Computed values

Within LDA, Bi2O3 in R3m is found to have a mean atomic volume of 18 Å³/atom. In the lab, Bi2O3 (P-421c) shows a volume of 16.88 Å³/atom (diffraction).